- Ti2MoCu6 (P6/mmm): r²SCAN bulk resistivity at room temperature 21.3 micro-ohm cm
- Ba$_{2}$CrNbSO$_{5}$ (I4mm, #107): PBEsol (remark: not the ground state) polycrystalline transverse sound velocity 3.455 km/s, Debye temperature (elastic) 470.2 K
- ilmenite-type zinc tin trioxide (R$\bar{3}$, #148): mTASK calculated bandgap 3.24 eV; vs measured: optical gap 3.7 eV (at an unstated temperature, by optical absorption)
- CsNaO (P4/nmm, #129): HSE06 calculated bandgap 2.58 eV
- Pd4Se (P-421c), -2% biaxial strain in the (001) plane: PET-OMat-S (machine-learned potential) average volume per atom 16.0 Å3/atom
- CaYCuAl (F$\bar{4}$3m, #216): HSE06 K$_{0}$ 52 GPa
- InBiS (C2/m, #12): r2SCAN+rVV10 average volume per atom 29.9 Å3/atom
- ZrTe$_{4}$ (P4/mcc, #124): r²SCAN K$_{0}$ 28 GPa
- YPdAlSi$_{2}$ (I$\bar{4}$m2, #119): LDA average volume per atom 16.3 Å3/atom
- Sr$_{2}$OI$_{2}$ (Ibam, #72), under biaxial strain of +1% in the (100) plane: r2SCAN+D4 energy relative to the unstrained structure 0.813 meV/atom, half-trace of the in-plane stress tensor (compression negative) 0.409 GPa
- Cd$_{2}$Zn$_{2}$S$_{3}$Se (R3m, #160): PBEsol Debye temperature (elastic) 255.4 K
- In$_{3}$BN$_{3}$P (P3m1, #156), under biaxial strain of -2% in the (11$\bar{2}$0) plane: HSE06 calculated smallest valence-to-conduction band gap at the same k-point 0.258 eV, energy relative to the unstrained structure 11.56 meV/atom, half-trace of the in-plane stress tensor (compression negative) -6.231 GPa